Calculated properties

With DFT-r2SCAN, we obtain for a (100)-oriented TiVO4 surface [P-421m, no. 113] (4.6 Å film) a work function Φ of 5.55 eV.
With revTPSS, we obtain for a (11-20)-oriented PbSb2O6-type calcium metaantimonate surface [P-31m, no. 162] (7.9 Å film) an E_vac − E_CBM of 5.25 eV.
With DFT-PBEsol, we obtain for Ge3C [P63mc, no. 186] (remark: doubtful) a N(E) within ~0.4 eV of EF of 0.180 states/eV per atom.
Calculations on a two-dimensional (2D) nanosheet of BiSb5Se2Te7 [Cm, no. 8] (1 layer) with SevenNet-l3i5+D3(BJ) (machine-learned potential) yield a ΔHf of -0.11 eV/atom.
Calculations on a neutral lithium vacancy (next to 8 Li) in cubic lithium antimonide (32-atom cell) with DFT (LDA) (remark: doubtful) yield a total magnetic moment per cell of 0.002 Bohr magnetons and a largest atomic spin magnetic moment of 0.000 Bohr magnetons.
Calculations on beta-gallium(II) selenide [P63/mmc, no. 194] with PBE+D3(BJ) yield an a of 3.767 Å, a unit-cell parameter c of 15.90 Å, a calculated density of 5.055 g/cm³, a mean nearest-neighbour distance of 2.458 Å and a mean interlayer distance of 7.950 Å. Experimentally, it has a = 3.759, c = 16.04 Å (β) and a density of 5.03 g/cm³ (hexagonal).
Calculations on a phosphorus-on-tellurium substitution (site 3 of 6) in Hg6ZnSeTe6 [R3m, no. 160] (16.7% P) with DFT (LDA) (remark: doubtful) yield a total magnetic moment per cell of 0.001 Bohr magnetons and a largest atomic spin magnetic moment of 0.000 Bohr magnetons.
Calculations on a neutral phosphorus-on-sulfur antisite (site 1 of 6) in SnPS3 [Pc, no. 7] (40-atom cell) with rVV10 (remark: doubtful: the moment doesn't fit the electron count, so bands are partly filled on this k-mesh) yield a total magnetic moment per cell of 0.743 Bohr magnetons and a largest atomic spin magnetic moment of 0.119 Bohr magnetons.
Calculations on a (11-20)-oriented surface of KYF4 (potassium yttrium tetrafluoride) [R-3m, no. 166] (4.0 Å film) with DFT-PBE yield a surface energy σ of 0.24 J/m2.
With DFT-PBE, we obtain for a (11-20)-oriented AuGaSTe surface [R3m, no. 160] (6.4 Å film) a theoretical bandgap of 0.47 eV.
With DFT-PBE, we obtain for the (010) surface of W2MoGeSi5 [Fmm2] (6.8 Å film) a N(E) within ~0.2 eV of EF of 0.720 states/eV per atom.
With LAK, we obtain for a (11-20)-oriented GaBP2 surface [R3m, no. 160] (7.1 Å film) (remark: doubtful: it includes the strain energy of another functional's geometry) a surface energy σ of 0.68 J/m2.
With PBE+D3(BJ), we obtain for a two-dimensional (2D) nanosheet of ZrMoS4 [Pmmn, no. 59] (2 layers) a N(E) within ~0.2 eV of EF of 0.593 states/eV per atom.
With rev-vdW-DF2, we obtain for a neutral Te vacancy (next to 3 Fe) in FeVTe4 [P-6m2] (24-atom cell) a N(E) within ~0.4 eV of EF of 0.781 states/eV per atom, a near-EF spin polarization of -39.47 %, a total magnetic moment per cell of 7.673 Bohr magnetons and a largest atomic spin magnetic moment of 1.435 Bohr magnetons.
Calculations on a (11-20)-oriented Sc2In surface [P63/mmc, no. 194] (10.0 Å film) with DFT-PBEsol yield a work function Φ of 3.84 eV.
With DFT (LDA), we obtain for a (010)-oriented Co2AsSb surface [Cm, no. 8] (5.5 Å film) (remark: doubtful: it includes the strain energy of another functional's geometry) a surface energy σ of 1.75 J/m2.
Calculations on Ca3SnTe4 [Pm-3m, no. 221] with DFT-PBEsol yield a S-wave velocity of the polycrystalline material of 2.203 km s⁻¹ and a Debye temperature (elastic) of 230.8 K.
Calculations on the (100) surface of CrNbO4 [I-4m2] (5.8 Å film) with DFT-PBEsol yield a N(E) within ~0.2 eV of EF of 0.255 states/eV per atom, a near-EF spin polarization of 78.00 % and a largest atomic spin magnetic moment of 2.172 Bohr magnetons.
With PBEsol+D3(BJ), we obtain for In5GaAs3P3 [Pm, no. 6] (remark: doubtful: the gap is so narrow that the bands may be inverted) a harmonic average of the effective mass of holes over crystal directions of 0.061 m0.
With DFT-PBE, we obtain for a neutral germanium vacancy (site 5 of 6) in SnSi5Ge6 [Pm, no. 6] (24-atom cell, from the pure elements) a formation enthalpy of 3.22 eV.
With PBE0@PBE, we obtain for hexagonal lanthana [P-3m1, no. 164] (remark: doubtful) a theoretical bandgap of 6.54 eV. Measurements on La2O3 (P-3m1) find a band gap of 6.0 eV.
Calculations on the (110) surface of HfZrN2 [P4/mmm] (4.6 Å film) with DFT (LDA) yield a work function Φ of 2.45 eV.
With PBE+U, we obtain for a (110)-oriented beta-manganese pyrovanadate surface (5.1 Å film) an E_vac − E_VBM of 6.50 eV. In experiments on Mn2V2O7 (phase not stated), the ionisation energy is 5.5 eV (film, n-type, undoped, UPS).
With DFT (LDA), we obtain for the (010) surface of TaWMo2 [Cmm2] (6.8 Å film) a N(E) within ~0.2 eV of EF of 0.956 states/eV per atom.
With WC, we obtain for a neutral silicon vacancy in Co3NiSi8 [Pm-3m, no. 221] (24-atom cell) a N(E) within ~0.4 eV of EF of 0.380 states/eV per atom.
With DFT-PBE, we obtain for LaSnPb2 [P4/mmm, no. 123] a ΔHf of -0.49 eV/atom.
With SevenNet-0 (machine-learned potential), we obtain for GeF2 (germanium difluoride) [P41212, no. 92] a V/N of 17.2 Å³/atom. Measurements on GeF2 (P212121) find a volume of 16.73 Å³/atom (diffraction).
With SevenNet-l3i5 (machine-learned potential), we obtain for a lead-on-indium substitution (site 2 of 5) in In5AlAs6 [P1, no. 1] (1 in 10) an energy of substitution of 0.78 eV.
With DFT-PBEsol, we obtain for a neutral Li-on-P antisite in Li4BaP2 [I41/amd] (28-atom cell) an average outward relaxation of the first-neighbor shell around the defect of 0.177 Å and a maximum host-atom displacement of 0.801 Å.
Calculations on MoGeSi [I4mm, no. 107] with DFT-PBE (remark: doubtful) yield a N(E) within ~0.2 eV of EF of 0.118 states/eV per atom.
Calculations on GeC3Si6 [Cm, no. 8] with AM05 (remark: doubtful: it includes the strain energy of another functional's geometry) yield an energy relative to the composition-weighted average of Ge2Si3 and C2Si3 in their Cm forms of -58.24 meV/atom.
Calculations on Ag4TiS4 [I-42m, no. 121] with HSE03 yield a theoretical bandgap of 2.05 eV.